compound & symmetry & case & method & remark & result & experiment \\
\hline
orthorhombic BaZn$_{2}$Si$_{2}$O$_{7}$ & Cmcm, No. 63 & - & r2SCAN & - & volume 14.0 A^3/atom & BaZn2Si2O7 (Cmc21): volume 13.93 Å³/atom (diffraction) \\
hexagonal Zr$_{6}$RhTe$_{2}$ & P$\bar{6}$2m, No. 189 & (11$\bar{2}$1)-oriented surface & r2SCAN & - & γ$_{surf}$ 1.48 J/m^2 & - \\
orthorhombic Nb$_{3}$Be$_{3}$B & Cmcm, No. 63 & - & r2SCAN & - & G 145 GPa; elastic modulus (E) 346 GPa & - \\
Al2TeS2 & I41md & (110) surface & r2SCAN & - & valence band maximum below the vacuum level 5.63 eV & - \\
tetragonal CdZnS$_{2}$ & P$\bar{4}$m2, No. 115 & - & G0W0 with spin-orbit coupling & - & calculated E$_{gap}$ 2.84 eV & - \\
orthorhombic HfMnAs & Pnma, No. 62 & (101)-oriented surface & r2SCAN & - & γ$_{surf}$ 1.81 J/m^2 & - \\
RbSn3As3 & Pnma & - & HSEsol & - & volume 29.8 A^3/atom & - \\
rhombohedral K$_{4}$BaI$_{6}$ & R$\bar{3}$c, No. 167 & - & r²SCAN+rVV10 & - & net magnetic moment μ 0.00 μ_B/atom & - \\
orthorhombic TiGeSi & Fdd2, No. 43 & - & r2SCAN & - & calculated E$_{gap}$ 0.00 eV & - \\
cubic CuZr$_{12}$Sn$_{3}$O$_{32}$ & I$\bar{4}$3m, No. 217 & - & r2SCAN & - & volume 11.2 A^3/atom & - \\
trigonal CdPdAs$_{4}$O$_{12}$ & P$\bar{3}$1m, No. 162 & (0001)-oriented surface & r2SCAN & may be polar & γ$_{surf}$ 1.63 J/m^2 & - \\
GaSn2Bi & I-42d & - & r²SCAN+rVV10 & - & G 22 GPa; elastic modulus (E) 56 GPa & - \\
cubic Cd$_{8}$Se$_{7}$S & F$\bar{4}$3m, No. 216 & - & HSE06 & - & calculated E$_{g}$ (with SOC) 1.40 eV & - \\
monoclinic FeTaTe$_{3}$ & P2$_{1}$/m, No. 11 & - & r²SCAN+rVV10 & - & E$_{exf}$ 20.7 meV/Å² & - \\
Hg8Cd7TiTe8S8 & P1 & - & r²SCAN+rVV10 & - & volumetric mass density 6.52 g cm⁻³; energy above the convex hull of competing phases 144 meV atom⁻¹; atomisation energy per atom 2.42 eV/atom & - \\
orthorhombic Ca$_{3}$Au$_{2}$Bi$_{2}$ & Cmmm, No. 65 & (131)-oriented surface & r²SCAN+rVV10 & - & γ$_{surf}$ 0.75 J/m^2 & - \\
hexagonal Pt$_{2}$Te & P6$_{3}$/mmc, No. 194 & interstitial arsenic & r2SCAN & - & lattice volume expansion due to a single arsenic interstitial 30.0 Å^3; total magnetic moment of the cell with one extra As atom relative to the pristine cell 0.00 μ_B & - \\
triclinic Rb$_{16}$K$_{7}$CrRh$_{8}$Cl$_{48}$ & P1, No. 1 & - & HSEsol & the magnetic order is undecided & net magnetic moment μ 0.04 μ_B/atom & - \\
monoclinic ZrTi$_{5}$C$_{6}$ & C2/m, No. 12 & - & r2SCAN & - & G 182 GPa; elastic modulus (E) 441 GPa & - \\
tetragonal ZrCuGa$_{2}$ & P4/mmm, No. 123 & - & r2SCAN & - & net magnetic moment μ 0.00 μ_B/atom & - \\
orthorhombic Mg$_{2}$GaPN$_{4}$ & Pmn2$_{1}$, No. 31 & - & r²SCAN+U, scaled to measurement & - & r²SCAN+U emission energy E$_{em}$ of Mn²⁺ 1.91 eV & - \\
orthorhombic Y$_{3}$Pd$_{2}$In$_{3}$ & Cmcm, No. 63 & (021)-oriented surface & r2SCAN & - & work function Φ 3.40 eV & - \\
Ca4Ti4O11 & Pm & - & r2SCAN & - & maximum local magnetic moment 0.27 μ_B; μ$_{0M}$ 0.10 T; absolute DOS spin polarization at E$_{F}$ 85 %; E(lowest non-FM order) − E(FM) 6 meV per magnetic atom & - \\
c-In$_{2}$O$_{3}$ & - & interstitial cobalt & the study of a defect (r²SCAN, against HSE06's band edges) & - & E$_{form}$ (mid-gap Fermi level, growth conditions favoring the defect) 0.30 eV; Co_i formation energy (E$_{F}$ at midgap, elemental Co reference) 0.30 eV & - \\